- NbP (#225): DFT-PBEsol mean atomic volume 15.8 Å3/atom
- Hf4NiP (#124): DFT-PBE maximum local spin moment 0.000 μ_B
- GeSSe (#156), [1-100] axis strained uniaxially by -0.5%: r2SCAN+rVV10 mean atomic volume 21.3 Å3/atom
- body-centered cubic K, under 4 GPa pressure: revPBE calculated band gap 0.00 eV; vs observed: K (Im-3m) at ambient pressure: band gap 0 eV (a metal, no gap)
- TiO2 (#227), under 4.5 GPa pressure: DFT-PBE calculated band gap 3.42 eV; vs observed: TiO2 (phase not stated) at ambient pressure: band gap 3.0 eV (298 K)
- sinoite (Si2N2O), [100] axis strained uniaxially by +2%: DFT-PBE lowest zone-center optical phonon frequency (negative if imaginary) 183.8 1/cm
- Pt4S2Se3Te3 (#156): r2SCAN+D3(BJ) density of states within about 0.4 eV of the Fermi energy 0.278 states/eV per atom
- Co3Sn3Si (Cm): DFT (r2SCAN) density of states within about 0.2 eV of the Fermi energy 0.533 states/eV per atom
- Li6CoMnN4 (#23), (001)-plane biaxial strain: -1.5%: DFT-PBEsol (remark: doubtful) a 4.561 angstrom, lattice constant b 4.680 angstrom, lattice constant c 9.413 angstrom, theoretical density 3.496 g cm⁻³, average nearest-neighbor distance 1.947 angstrom, minimum first-shell distance around Li 1.993 angstrom
- NaWO3 (Pm-3m): DFT-PBE (remark: doubtful) density of states within about 0.2 eV of the Fermi energy 0.195 states/eV per atom
- Pb3ZrNb2O9 (#99), [001] axis strained uniaxially by +0.8%: DFT-PBEsol mean atomic volume 13.7 Å3/atom
- Ta3NbSe10 (#99): MACE-MPA-0 (machine-learned potential) lowest zone-center optical phonon frequency (negative if imaginary) -62.49 1/cm
- Al8P3As5 (#6): DFT-PBEsol (remark: doubtful) mean high-frequency relative permittivity 9.056, long-wavelength index of refraction (isotropic average) 3.009
- Y3ScAu4 (#229): r2SCAN+SOC density of states within about 0.2 eV of the Fermi energy 0.540 states/eV per atom
- WMo3S8 (Imm2), +2.4% biaxial strain in the (010) plane, other dimensions held: DFT (LDA) harmonic mean of the directional hole effective masses 0.606 m_e
- FeCo7 (#187), (0001)-plane biaxial strain: -0.8%: DFT-PBEsol a 4.871 angstrom, lattice constant c 4.016 angstrom, theoretical density 9.427 g cm⁻³, average nearest-neighbor distance 2.430 angstrom, minimum first-shell distance around Fe 2.435 angstrom, longest Fe–neighbour distance in the first coordination sphere 2.455 angstrom
- Ge3TiO8 (#10): DFT (r2SCAN) mean atomic volume 9.6 Å3/atom
- HfZrSe2Te2, free-standing 2D crystal, +1.2% in-plane biaxial strain: DFT-PBE electron work function 4.79 eV
- SnSi5C6 (Cm): GLLB-SC harmonic mean of the directional hole effective masses 0.554 m_e
- CaCdSSe (#25): PET-OMat-S (machine-learned potential) mean atomic volume 30.7 Å3/atom
- SnGe3O8 (#47), (001)-plane biaxial strain: +1.5%: PET-MAD-S 1.6 (machine-learned potential) mean atomic volume 10.3 Å3/atom
- Hf4TiC5 (#71), (100)-plane biaxial strain: +0.8%: DFT (r2SCAN) a 3.229 angstrom, lattice constant b 4.622 angstrom, lattice constant c 16.32 angstrom, theoretical density 11.21 g cm⁻³, average nearest-neighbor distance 2.283 angstrom, minimum first-shell distance around Hf 2.276 angstrom
- WMoO6 (#38): rev-vdW-DF2 a 3.764 angstrom, lattice constant b 3.778 angstrom, lattice constant c 14.32 angstrom, theoretical density 6.128 g cm⁻³, average nearest-neighbor distance 1.812 angstrom
- Li2TaNbO6 (#146): LAK mean atomic volume 10.9 Å3/atom